Calculated properties

BaCa₂Y₆O₁₂ (P6̄)
functional: Boltzmann equation in r²SCAN
relative coherence contribution to the lattice thermal conductivity at room temperature (BTE, r2SCAN): 16.63 %
ratio of κL in the most conductive direction to that in the least conductive at room temperature (Boltzmann transport, r²SCAN): 2.41
minimum over directions of the lattice thermal conductivity κl at room temperature from r2SCAN Boltzmann transport: 2.29 W m-1 K-1
average phonon linewidth-to-frequency ratio at room temperature from the Boltzmann transport equation with r2SCAN: 3.22 %
r²SCAN-calculated mean κph at room temperature: 3.37 W m-1 K-1

chalcopyrite BeGeAs₂
functional: Boltzmann equation in r²SCAN
relative coherence contribution to the lattice thermal conductivity at room temperature (BTE, r2SCAN): 0.31 %
ratio of κL in the most conductive direction to that in the least conductive at room temperature (Boltzmann transport, r²SCAN): 1.03
minimum over directions of the lattice thermal conductivity κl at room temperature from r2SCAN Boltzmann transport: 45.25 W m-1 K-1
average phonon linewidth-to-frequency ratio at room temperature from the Boltzmann transport equation with r2SCAN: 0.24 %
r²SCAN-calculated mean κph at room temperature: 46.1 W m-1 K-1

Zn2SnSiP4 (I-4)
functional: Boltzmann equation in r²SCAN
relative coherence contribution to the lattice thermal conductivity at room temperature (BTE, r2SCAN): 0.28 %
ratio of κL in the most conductive direction to that in the least conductive at room temperature (Boltzmann transport, r²SCAN): 1.12
minimum over directions of the lattice thermal conductivity κl at room temperature from r2SCAN Boltzmann transport: 25.76 W m-1 K-1
average phonon linewidth-to-frequency ratio at room temperature from the Boltzmann transport equation with r2SCAN: 0.83 %
r²SCAN-calculated mean κph at room temperature: 27.9 W m-1 K-1

chalcopyrite AgGaTe₂
functional: Boltzmann equation in r²SCAN+rVV10
relative coherence contribution to the lattice thermal conductivity at room temperature (BTE, r2SCAN): 5.75 %
ratio of κL in the most conductive direction to that in the least conductive at room temperature (Boltzmann transport, r²SCAN): 1.04
smallest principal value of the lattice thermal conductivity tensor at room temperature from r²SCAN with van der Waals interactions: 1.53 W m-1 K-1
average phonon linewidth-to-frequency ratio at room temperature from the Boltzmann transport equation with r2SCAN: 3.32 %
mean κ_lat at room temperature obtained by solving the phonon Boltzmann equation with r2SCAN force constants: 1.57 W m-1 K-1
measured: thermal conductivity 1 W/(m K) (chalcopyrite, 300 K)

HgIn₂O₄ (Fd3̄m)
functional: Boltzmann equation in r²SCAN
relative coherence contribution to the lattice thermal conductivity at room temperature (BTE, r2SCAN): 10.21 %
ratio of κL in the most conductive direction to that in the least conductive at room temperature (Boltzmann transport, r²SCAN): 1.00
minimum over directions of the lattice thermal conductivity κl at room temperature from r2SCAN Boltzmann transport: 4.30 W m-1 K-1
average phonon linewidth-to-frequency ratio at room temperature from the Boltzmann transport equation with r2SCAN: 2.30 %
mean κ_lat at room temperature obtained by solving the phonon Boltzmann equation with r2SCAN force constants: 4.30 W m-1 K-1
direction-averaged κL (r2SCAN, 300 K, 20 nm grains): 2.49 W m-1 K-1

chalcopyrite CuGaS2 (I-42d)
functional: Boltzmann equation in r²SCAN
relative coherence contribution to the lattice thermal conductivity at room temperature (BTE, r2SCAN): 1.52 %
ratio of κL in the most conductive direction to that in the least conductive at room temperature (Boltzmann transport, r²SCAN): 1.14
minimum over directions of the lattice thermal conductivity κl at room temperature from r2SCAN Boltzmann transport: 10.58 W m-1 K-1
average phonon linewidth-to-frequency ratio at room temperature from the Boltzmann transport equation with r2SCAN: 2.77 %
r²SCAN-calculated mean κph at room temperature: 11.1 W m-1 K-1
measured: thermal conductivity 9.3 W/(m K) (295 K)